First-principles data

Crystal & Symmetry & Case & Method & Remark & Result & measured \\
\hline
SrCd$_{2}$As$_{2}$ & P-3m1 & - & SevenNet-0 (machine-learned potential) & - & lowest ω$_{opt}$(Γ) (< 0 if imaginary) 51.34 cm^-1 & - \\
Sb$_{2}$OS$_{2}$ & - & 2D slab, uniaxial ΔL/L$_{0}$ = +1.2% along the in-plane direction orthogonal to a shortest lattice vector & HSE06 hybrid DFT & - & calculated smallest direct gap 2.825 eV & - \\
Cs2AgYCl6 & Fm-3m & +1% biaxial strain in the (001) plane & SevenNet-l3i5 (machine-learned potential) & - & elastic strain energy 0.525 meV/atom; average in-plane stress (tensile positive) 0.250 GPa & - \\
Sc$_{4}$AlN$_{5}$ & Immm & (001) plane strained biaxially by +4.5% & r2SCAN meta-GGA & - & longest Al–X distance (X = first-shell neighbor) 2.330 angstrom; out-of-plane strain normal to (001) -1.596 % & - \\
MgSiN2 & P3m1 & +1.5% biaxial strain in the (0001) plane & DFT (PBE) & - & volume per atom 11.4 Å³/atom & - \\
Cs$_{4}$BiTaF$_{12}$ & P-3m1 & uniaxial strain ∥ [1-100]: -1% & SevenNet-0+D3(BJ) (machine-learned potential) & - & volume per atom 22.4 Å³/atom & - \\
TaNbIn$_{2}$Se$_{4}$ & P-6m2 & - & DFT (PBE) & - & electronic density of states near the Fermi level (within about 0.4 eV) 0.382 states/eV per atom & - \\
La2ScAlO6 & P4/mmm & - & r2SCAN meta-GGA & - & directional harmonic mean hole mass ⟨1/m$_{h}$*⟩⁻¹ 0.782 mₑ & - \\
Si3As4 & I-43d & - & DFT (PBEsol) & doubtful: it includes the strain energy of another functional's geometry & formation energy from the elements 0.15 eV per atom & - \\
MgCd4Se2Te3 & I-4m2 & -0.75% uniaxial strain along [110] & DFT (PBEsol) & - & mean lateral strain ε$_{lat}$ 0.317 % & - \\
Al$_{3}$Te$_{4}$ & Fd-3m & - & MACE-MPA-0 (machine-learned potential) & - & compression modulus 51 GPa & - \\
SrPbRu2O6 & I-42m & - & DFT (PBEsol) & - & net magnetic moment μ 0.30 μB/atom & - \\
Cd$_{3}$MnAs$_{2}$I$_{2}$ & P3m1 & +2% uniaxial deformation along [1-100], cell otherwise fixed & DFT (PBEsol) & - & net magnetic moment μ 0.62 μB/atom & - \\
MgHgTe$_{2}$ & Imma & - & r2SCAN meta-GGA & - & density ρ 7.099 g/cm^3; mean NN distance 2.885 angstrom; cell length a 8.584 angstrom; cell length b 11.88 angstrom; lattice constant c 8.807 angstrom & - \\
enargite (Cu$_{3}$AsS$_{4}$) & - & (001) plane strained biaxially by +1% & PET-OMat-S (machine-learned potential) & - & volume per atom 18.9 Å³/atom & unstrained Cu3AsS4 (Pmn21): volume 18.27 Å³/atom (diffraction) \\
W$_{2}$Mo$_{2}$S$_{7}$Te & P3m1 & (0001) plane strained biaxially by +1.5% & GFN1-xTB (tight binding) & - & elastic strain energy 5.043 meV/atom; average in-plane stress (tensile positive) 3.019 GPa & - \\
FeNbS$_{4}$ & P-6m2 & (0001) plane strained biaxially by +1.5% & vdW-DF2 & - & net magnetic moment μ 0.29 μB/atom & - \\
Fe3NiB2 & Cmcm & - & WC & - & electronic density of states near the Fermi level (within about 0.4 eV) 0.789 states/eV per atom; spin polarisation near the Fermi level -18.09 %; largest local spin magnetic moment μ$_{spin}$ 2.002 μB & - \\
BiPd & Cmc21 & +1.6% biaxial strain in the (100) plane & DFT (PBEsol) & - & volume per atom 21.1 Å³/atom & unstrained BiPd (Cmc21): volume 20.90 Å³/atom (diffraction) \\
WMo & Cmmm & uniaxial strain ∥ [001]: +1% & DFT (PBE) & - & volume per atom 16.1 Å³/atom & - \\
CdZnSSe & Pmm2 & - & DFT (PBE) & - & cell length a 4.073 angstrom; cell length b 4.123 angstrom; lattice constant c 5.880 angstrom; density ρ 4.857 g/cm^3; mean NN distance 2.463 angstrom & - \\
Sr2TiPbO6 & P4/mmm & - & DFT (PBEsol) & - & formation energy from the elements -2.45 eV per atom & - \\
GeSb$_{2}$Te$_{4}$ & - & 2D slab, biaxial strain ε$_{∥}$ = +0.75% & HSE06@PBE & - & calculated smallest direct gap 0.866 eV & - \\
HfSe$_{2}$ & Pca2$_{1}$ & - & PBE+D3(BJ) & - & compression modulus 82 GPa & - \\